According to HSE06+D3(BJ), Ga2Se2S in Cm (-4.5% biaxial strain in the (100) plane, other dimensions held) has a calculated smallest direct gap of 2.072 eV, an energy relative to the unstrained cell of 50.57 meV/atom and a mean in-plane stress, positive in tension of -9.316 GPa.

In the lab, unstrained GeSe (Pnma) shows a smallest direct gap of 1.15 eV (single crystal, room-temperature absorption). According to TM, alpha-germanium monoselenide in Pnma (uniaxially strained by -0.5% along [010]) has a calculated smallest direct gap of 0.887 eV.

According to PBEsol, ordered AlP₀.₇₅As₀.₂₅ in Pmm2 has a calculated smallest direct gap of 1.329 eV.

At the HSE06 level, Cu₂HgSiSeTe₃ in Cm shows a calculated smallest direct gap of 0.826 eV.